{"compound": "InSc₂N₃", "space_group": "I4/mmm", "system": "+1.5% equibiaxial strain in (001)", "method": "evGW0@PBEsol", "computed lowest direct bandgap [eV]": 1.786}
{"compound": "WSSe", "space_group": "P-3m1", "system": "-2.4% equibiaxial strain in (0001)", "lab value": "WSSe (alloy, P63/mmc): optical gap 1.77 eV (1 layer, micro-photoluminescence peak)", "method": "HSE06+D3(BJ)", "computed lowest direct bandgap [eV]": 2.513}
{"compound": "Ga₃Tl₃SeS₂Te₃", "space_group": "P1", "system": "1 GPa", "method": "rVV10", "computed lowest direct bandgap [eV]": 0.367}
{"compound": "ZrCdCu₂S₂Se₂", "space_group": "Fmm2", "method": "HSE", "computed lowest direct bandgap [eV]": 1.995, "direction-averaged hole mass m_h (harmonic mean) [m0]": 1.025}
{"compound": "Ca₄NPTe", "space_group": "Cmcm", "method": "GGA-PBEsol", "computed lowest direct bandgap [eV]": 0.956}
{"compound": "InRbS₂", "space_group": "I-4m2", "system": "in the unit cell of KInS₂", "method": "HSE", "computed lowest direct bandgap [eV]": 2.959}
{"compound": "CuScOS", "space_group": "R-3m", "method": "DD-RSH-CAM", "computed lowest direct bandgap [eV]": 3.103}
{"compound": "AgAsF₄", "space_group": "P4/mmm", "method": "GGA-PBEsol", "computed lowest direct bandgap [eV]": 1.537}
{"compound": "Rb₂GeF₂Cl₄", "space_group": "I4/mmm", "method": "HSE", "computed lowest direct bandgap [eV]": 4.555}
{"compound": "YZnNS", "space_group": "R-3m", "method": "r2SCAN+D3(BJ)", "computed lowest direct bandgap [eV]": 1.278}
{"compound": "gallium(III) oxide (Ga₂O₃)", "space_group": "R3m", "lab value": "Ga2O3 (β, C2/m): smallest direct gap 4.9 eV (ARPES)", "method": "HSEsol", "computed lowest direct bandgap [eV]": 3.692}
{"compound": "Sn₂GeSTe₂", "space_group": "P3m1", "system": "2 GPa", "method": "LDA", "computed lowest direct bandgap [eV]": 0.305}
{"compound": "LuZnAsO", "space_group": "R-3m", "method": "HSE", "computed lowest direct bandgap [eV]": 1.165}
{"compound": "Al₂NP", "space_group": "Cm", "system": "uniaxially strained by -3% along [100]", "method": "r²SCAN", "computed lowest direct bandgap [eV]": 0.583}
{"compound": "ordered PbHg₂Se₁.₅S₁.₅", "space_group": "P1", "system": "+2% equibiaxial strain in (001)", "method": "DD-r2SCANH", "computed lowest direct bandgap [eV]": 2.230}
{"compound": "MgSr₂Sb₂", "space_group": "Cmc2₁", "system": "uniaxially strained by -0.8% along [001]", "method": "r2SCAN+SOC", "computed lowest direct bandgap [eV]": 1.318}